Simulation summary

* CuAu-ordered CuInS$_{2}$ (P$\bar{4}$m2): DFT-PBEsol a 3.906 Å, lattice parameter c 5.452 Å, mass per unit volume 4.842 g/cm³, mean nearest-neighbor separation 2.336 Å, distance from copper to the closest atom in its first coordination shell 2.287 Å, largest Cu–ligand distance in the first coordination shell 2.287 Å [lab value: a = 3.932, c = 5.498 Å (single crystal, single-crystal X-ray diffraction); CuInS2 (chalcopyrite, I-42d): density 4.75 g/cm³]